tetragonal Cu4In3AuSn4 (#121) was studied in DFT (LDA) (remark: doubtful: it includes the strain energy of another functional's geometry), where its energy of mixing from CuInSn and CuAuSn in the P42/mmc structure equals -7.226 meV/atom.
Within DFT-PBEsol, cubic Ba2MnTeO6 (#225) (under biaxial strain of -1.5% in the (001) plane) (remark: not the ground state) is found to have a largest spin moment on one atom of 4.035 μB, an energy relative to the unstrained cell of 3.434 meV/atom and a mean in-plane stress, positive in tension of -2.930 GPa. In experiments on unstrained Ba2MnTeO6 (Fm-3m), the ordered moment is 4.34 μB (for Mn, 2.1 K, neutron powder diffraction).
Within PET-OMAD-S (machine-learned potential), tetragonal ordered Cs0.25Rb0.5K0.25H (#123) is found to have a shear modulus (Hill average) of 8.58 GPa, a Young's modulus (Hill average) of 20.92 GPa, a highest zone-centre vibration of the computed cell of 697.1 cm⁻¹, a Poisson's ratio (Hill average) of 0.219, a longitudinal speed of sound in a polycrystal of 2.961 km/s and a transverse speed of sound in a polycrystal of 1.776 km/s.
GaPSSe3 (P1) was studied in DFT (r2SCAN), where its mean electron mass equals 0.79 m_e.
Within DFT (r2SCAN), orthorhombic In2AlBAs4 (#38) (remark: without LO-TO splitting) is found to have a top optical phonon of 521 cm-1.
orthorhombic TiVSn2O8 (#71) was studied in PET-OMat-S+D3(BJ) (machine-learned potential), where its shear modulus (Hill average) equals 93.78 GPa, its Young's modulus (Hill average) equals 243.6 GPa, its highest zone-centre vibration of the computed cell equals 758.5 cm⁻¹, its Poisson's ratio (Hill average) equals 0.299, its longitudinal speed of sound in a polycrystal equals 7.607 km/s and its transverse speed of sound in a polycrystal equals 4.074 km/s.
Within vdW-DF-cx, monoclinic Hf2SnPtSe8 (#10) (-1.2% uniaxial strain parallel to [100]) is found to have a density of states within about 0.4 eV of the Fermi level of 0.272 states/eV per atom.
tetragonal Mo2Ru (#139) was studied in hybrid DFT (HSE06), where its calculated band gap equals 0.00 eV.